SnSiO4 [R3m] / OFR2 / effective mass of electrons: 0.55 mₑ
Sn3SeTe2 [Immm] / GGA-PBEsol / mean atomic volume: 29.5 A^3/atom
SrCaF$_{4}$ [No. 123], -3% (001) biaxial strain, out-of-plane dimension fixed / HSE06 / effective mass of electrons: 0.58 mₑ
double perovskite BaNdMn$_{2}$O$_{6}$ / OFR2 (remark: doubtful: the cell isn't fully relaxed) / magnetization M: 1.00 Bohr magnetons per atom
HfTaO4 [P4/nmm] / GGA-PBEsol / mean atomic volume: 10.3 A^3/atom
La3Cu3Bi4 [I-43d] / r²SCAN / mean atomic volume: 25.6 A^3/atom
Au$_{2}$GeSe$_{3}$ [No. 9] / GGA-PBEsol / smallest separation between any gold atom and another atom: 2.477 Å
Re$_{7}$Fe [No. 225] / MACE-MPA-0 (machine-learned potential) / softest optical mode frequency at q = 0 (negative if unstable): 34.28 cm^-1
M-carbon (C) [No. 12] / AFQMC / cohesive energy of the solid: 7.321 eV/atom [observed: C (diamond, Fd-3m): cohesive energy 710 kJ/mol (approximate value)]
MgZn4S3Se2 [Imm2] / GGA-PBEsol / mean atomic volume: 21.1 A^3/atom
PdPt3Al8 [Pm-3m] / GGA-PBEsol (remark: doubtful) / real refractive index (589 nm): 0.544 / real refractive index (193 nm): 1.175
HfSn$_{4}$Se$_{10}$ [No. 164], (0001) biaxial strain, ε = -0.5% / r2SCAN+D3(BJ) / mean atomic volume: 25.9 A^3/atom
PbGeTe6 [P4/mmm], +2.4% biaxial strain in the (110) plane, other dimensions held / r²SCAN / mean nearest-neighbour distance: 3.198 Å / minimum distance from Te to its nearest neighbors: 3.198 Å / largest Te–ligand distance in the first coordination shell: 3.259 Å
TiCoIrPt [No. 93] / PET-OMat-S (machine-learned potential) (remark: without LO-TO splitting) / maximum zone-center phonon frequency (no LO-TO splitting): 389 cm^-1
Fe5NiPt6 [Immm] / GGA-PBEsol (remark: not the ground state) / magnetization M: 1.45 Bohr magnetons per atom
CdHg$_{3}$S$_{4}$ [No. 160], uniaxial strain ∥ [11$\bar{2}$0]: -1.2% / HSE06 / calculated E$_{g}$ (direct): 0.683 eV
Mo$_{5}$Cr [No. 12], uniaxial strain ∥ [010]: -1% / r²SCAN / unit-cell parameter a: 9.847 Å / b lattice parameter: 3.080 Å / cell parameter along the c axis: 6.228 Å / mass per unit volume: 9.849 g/cm3 / mean nearest-neighbour distance: 2.663 Å / minimum distance from Cr to its nearest neighbors: 2.655 Å
AlPTe2Se2 [P1] / r²SCAN / Debye temperature derived from elastic moduli: 175.3 K
PbZn$_{4}$Te$_{5}$ [No. 139] / optPBE-vdW / mean atomic volume: 27.3 A^3/atom
CSi5 [C222] / r²SCAN / ΔE$_{f}$: 0.18 eV/atom
Fe2PtPd4Ni5 [Pm], +1.5% biaxial strain in the (001) plane / GGA-PBEsol / mean atomic volume: 12.7 A^3/atom
W$_{2}$Nb$_{3}$C$_{5}$ [No. 166] / PET-OMAD-S (machine-learned potential) / softest optical mode frequency at q = 0 (negative if unstable): 48.45 cm^-1
LiAlSe2 [I-42d], -1.6% uniaxial strain along [100] / HSE06 / calculated E$_{g}$ (direct): 4.021 eV / reciprocal of the direction-averaged inverse hole effective mass: 0.579 mₑ / E(ε) − E(0): 0.691 meV atom⁻¹ / uniaxial stress σ (positive in tension): -0.574 GPa [observed: unstrained LiAlSe2 (Pna21): band gap 3.6 eV (powder, optical band gap)]
RbCuGeF$_{6}$ [No. 149] / GGA-PBEsol / mean atomic volume: 16.8 A^3/atom
Ba$_{2}$SrTi$_{3}$O$_{9}$ [No. 8] / GGA-PBEsol / unit-cell parameter a: 16.80 Å / b lattice parameter: 5.597 Å / cell parameter along the c axis: 3.953 Å / mass per unit volume: 5.806 g/cm3 / mean nearest-neighbour distance: 2.063 Å / angle β between the conventional lattice vectors a and c: 90.11 °
H4CuO2F2 [C2/m] / r2SCAN+rVV10 / strong optical absorption onset E$_{onset}$ at 10 μm⁻¹: 5.024 eV / reflectivity R(λ = 589 nm): 5.017 % / real refractive index (589 nm): 1.577 / imaginary part of the refractive index at 589 nm: 0.026 / real refractive index (193 nm): 1.461 / imaginary part of the refractive index at 193 nm: 0.134 [observed: refractive index 1.54 (at 589 nm, greatest principal value)]
LiBGeO$_{4}$ [No. 82] / GW (G0W0@PBE) / calculated E$_{g}$ (direct): 7.791 eV
TiNbSn$_{2}$As$_{2}$ [No. 99] / HSE06 / density of states within about 0.2 eV of the Fermi energy: 0.203 states/eV per atom
Cd2SnSe3 [P-3m1] / MACE-MPA-0 (machine-learned potential) / ΔE$_{f}$: -0.47 eV/atom
Al$_{4}$As$_{3}$Sb [No. 115] / PET-OMAD-S (machine-learned potential) / bulk elastic modulus: 61 GPa
Co$_{2}$Rh$_{3}$Al$_{3}$ [No. 123] / GGA-PBEsol (remark: without LO-TO splitting) / maximum zone-center phonon frequency (no LO-TO splitting): 363 cm^-1
LiLa$_{2}$FeO$_{6}$ [No. 148], uniaxial strain ∥ [0001]: -0.75% / r²SCAN (remark: not the ground state) / mean atomic volume: 11.2 A^3/atom